Calculated properties

Calculations on PaIr₃ in No. 221 with DFT (r2SCAN) yield a net magnetic moment μ of 0.00 Bohr magnetons per atom.
Calculations on Ni₄Nb₂O₉ in No. 60 with DFT (PBEsol) yield a net magnetic moment μ of 0.00 Bohr magnetons per atom.
With B3LYP, we obtain for rutile SnO₂ in No. 136 a net magnetic moment μ of 0.00 Bohr magnetons per atom.
Calculations on Ba₂Ca₂Al₁₅ in No. 166 with DFT (r2SCAN) yield a net magnetic moment μ of 0.00 Bohr magnetons per atom.
Calculations on TiSn₄O₁₀ in No. 2 with hybrid DFT (HSE06) yield a net magnetic moment μ of 0.00 Bohr magnetons per atom.
With DFT (r2SCAN), we obtain for Nb in Im-3m a net magnetic moment μ of 0.00 Bohr magnetons per atom.
Calculations on Na₃Sr₂TaO₆ in No. 12 with DFT (r2SCAN) yield a net magnetic moment μ of 0.00 Bohr magnetons per atom.
Calculations on FeCu₃Si₈P₁₂ in No. 1 with DFT (r2SCAN) yield a net magnetic moment μ of 0.00 Bohr magnetons per atom.
Calculations on alpha-GeTe in No. 160 with HSEsol yield a net magnetic moment μ of 0.00 Bohr magnetons per atom.
Calculations on NbNi₃₁ in No. 139 with DFT (r2SCAN) yield a net magnetic moment μ of 0.65 Bohr magnetons per atom.
Calculations on CuGe64 in R-3m with DFT (PBEsol) yield a net magnetic moment μ of 0.00 Bohr magnetons per atom.
Calculations on Zr₃CuGa₃ in No. 63 with DFT (r2SCAN) yield a net magnetic moment μ of 0.00 Bohr magnetons per atom.
Calculations on Mg₈Hg₇Zn₁₆SnS₃₂ in No. 111 with r²SCANh yield a net magnetic moment μ of 0.00 Bohr magnetons per atom.
Calculations on MnIr₈ in No. 139 with DFT (r2SCAN) yield a net magnetic moment μ of 0.13 Bohr magnetons per atom.
Calculations on La₃InO₆ in No. 36 with r²SCANh yield a net magnetic moment μ of 0.00 Bohr magnetons per atom.
Calculations on Ca₇Pd₈SnTe₈O₄₈ in No. 147 with r²SCANh yield a net magnetic moment μ of 0.00 Bohr magnetons per atom.
Calculations on Cs₄CaI₆ in No. 167 with r²SCAN+rVV10 yield a net magnetic moment μ of 0.00 Bohr magnetons per atom.
With DFT (r2SCAN), we obtain for Fe₃Co in No. 123 a net magnetic moment μ of 2.44 Bohr magnetons per atom. In the lab, Fe0.75Co0.25 (alloy, Im-3m) shows a saturation moment per atom of 2.45 μB (magnetization).
With hybrid DFT (HSE06), we obtain for Cd2SiS4 in I-42m a net magnetic moment μ of 0.00 Bohr magnetons per atom.
With r²SCAN+rVV10, we obtain for Ti₃PdZn₂ in No. 123 (remark: the magnetic order is undecided) a net magnetic moment μ of 0.00 Bohr magnetons per atom.
With r²SCAN+rVV10, we obtain for AgIn₃₁Sn₁₆S₁₆ in No. 3 a net magnetic moment μ of 0.00 Bohr magnetons per atom.
Calculations on Au₃InBi₂ in No. 63 with r²SCAN+rVV10 yield a net magnetic moment μ of 0.00 Bohr magnetons per atom.
Calculations on BaZnF₄ in No. 36 with DFT (r2SCAN) yield a net magnetic moment μ of 0.00 Bohr magnetons per atom.
With hybrid DFT (HSE06), we obtain for wurtz-stannite Cu₂HgSiSe₄ a net magnetic moment μ of 0.00 Bohr magnetons per atom.
With r²SCAN+rVV10, we obtain for CoTaTe₃ in No. 11 (remark: the magnetic order is undecided) a net magnetic moment μ of 0.00 Bohr magnetons per atom.
Calculations on Ca₂CrNbO₆ in No. 14 with DFT (PBEsol) yield a net magnetic moment μ of 0.00 Bohr magnetons per atom.
With r²SCANh, we obtain for SrMg₂Bi₂ in No. 164 a net magnetic moment μ of 0.00 Bohr magnetons per atom.
Calculations on HgPt2Se3 in P-3m1 with r²SCAN+rVV10 yield a net magnetic moment μ of 0.00 Bohr magnetons per atom.
Calculations on α-MnS in No. 225 with r²SCAN+U+rVV10 yield a net magnetic moment μ of 0.00 Bohr magnetons per atom.
With r²SCAN+rVV10, we obtain for LaHg₂ in No. 191 a net magnetic moment μ of 0.09 Bohr magnetons per atom.
With r²SCAN+rVV10, we obtain for Sr3Ga2O6 in R-3 a net magnetic moment μ of 0.00 Bohr magnetons per atom.
With DFT (r2SCAN), we obtain for Fe₄Ni₁₅Sn in No. 83 a net magnetic moment μ of 1.12 Bohr magnetons per atom.